TaSe3 in P2_1/m by rev-vdW-DF2 → density of states within about 0.4 eV of the Fermi level 0.190 states/eV per atom
MgCd4S5 (11-20) surface in R3m, 8.2 Å film by EV93 → calculated smallest direct gap 2.338 eV
tetragonal SrTiO3 in I4/mcm, Li substituting for Ti, 1 in 8 by HSE → calculated widest gap near the Fermi level 2.665 eV, calculated gap between filled and empty levels 0.000 eV, net spin moment of the cell 3 μB, largest spin moment on one atom 0.337 μB [observed: undoped SrTiO3 (perovskite, I4/mcm): band gap = 3.26 eV (single crystal, 3 K, optical absorption)]
TaFeB4 (11-20) surface in P6/mmm, 7.7 Å film by r2SCAN+rVV10 → net magnetic moment 0.32 μB per atom
CaPdCuGa (11-20) surface in R3m, 17.1 Å film by rMS-RPBEl (remark: doubtful: it includes the strain energy of another functional's geometry) → surface energy 1.05 J/m²
BaCuAs in I41md by PET-OMat-S+D3(BJ) (machine-learned potential) → bulk modulus 55 GPa
Pt2NiCu5 in R3m, (11-20) surface, 6.6 Å film by optB88-vdW → work function 4.75 eV
RbNaHg2Br6 in R-3 by PBEsol+D3 (remark: doubtful) → hole mass (harmonic mean over directions) 1.669 m_e
Y2Ni3IrGe4 in P-4m2, neutral Ge-on-Ni antisite (4-fold site), 30-atom cell, from the pure elements by GGA-PBEsol → formation energy 1.18 eV
Sr2CaAu2 in P4/mbm, neutral Sr-on-Ca antisite, 40-atom cell, from the pure elements by r2SCAN+SOC (remark: doubtful: it includes the strain energy of another functional's geometry) → formation energy 0.13 eV
CoPtCuAl5 in P4mm, (110) surface, 6.0 Å film by r2SCAN+rVV10 (remark: doubtful: the run may have ended in a false, metastable or unconverged electronic or spin state) → net magnetic moment 0.12 μB per atom
Co3NiCu3 (11-20) surface in R3m, 4.9 Å film by GGA-PBEsol → net magnetic moment 0.85 μB per atom
B3Si in Imma, Cl substituting for B (site 2 of 4), 1 in 48 by r2SCAN+D3(BJ)-ATM → substitution energy 5.93 eV
TaNb2Mo5 (100) surface in I4/mmm, 11.2 Å film by HSE12s (remark: doubtful: it includes the strain energy of another functional's geometry) → surface energy 3.09 J/m²
Co2NiGa3 in P-3m1 by r²SCAN (remark: doubtful) → formation energy -0.26 eV per atom
YTaAl in P4/nmm, neutral vacancy on the Y sublattice, 24-atom cell by HSE → density of states within about 0.4 eV of the Fermi level 0.590 states/eV per atom
CsLiTeBr4Cl2 in C2 by GGA-PBEsol (remark: doubtful) → hole mass (harmonic mean over directions) 5.490 m_e
Zn2SeTe (110) surface in I-42d, 14.5 Å film by PET-OMat-S (machine-learned potential) → surface energy 0.25 J/m²
MgZnO2 in P2/m by HSE → calculated widest gap near the Fermi level 3.989 eV, calculated gap between filled and empty levels 3.989 eV [observed: Mg0.5Zn0.5O (alloy): band gap = 4.5 eV (film, metastable solid solution)]
BaSrCdPBi in Cmc21, (100) surface, 6.9 Å film by HSE → mean distance to the nearest neighbour 2.855 Å, distance between the film's outermost nuclei 5.148 Å, shortest distance between two atoms 2.507 Å
LiRhGa2 in Fm-3m by DFT-LDA → density of states within about 0.4 eV of the Fermi level 0.372 states/eV per atom
Sc3Ru3Ge2Si in P-62m, neutral H interstitial, 27-atom cell by GGA-PBEsol → density of states within about 0.4 eV of the Fermi level 0.346 states/eV per atom
TaTi5C4Si2 in P-3m1, substitutional vanadium on the Ti site (site 1 of 3), 1 in 20 by HSE (remark: doubtful: it includes the strain energy of another functional's geometry) → substitution energy 0.67 eV
Ag2FeSnS4 in Pmn2_1 by GGA-PBEsol (remark: not the ground state) → density 4.902 g/cm³, mean distance to the nearest neighbour 2.333 Å, lattice constant a 7.746 Å, lattice constant b 6.924 Å, lattice constant c 6.550 Å, mean distance from S to its 4 nearest neighbours 2.431 Å [observed: Ag2FeSnS4 (hocartite, tetragonal, I-42m): density = 4.77 g/cm³]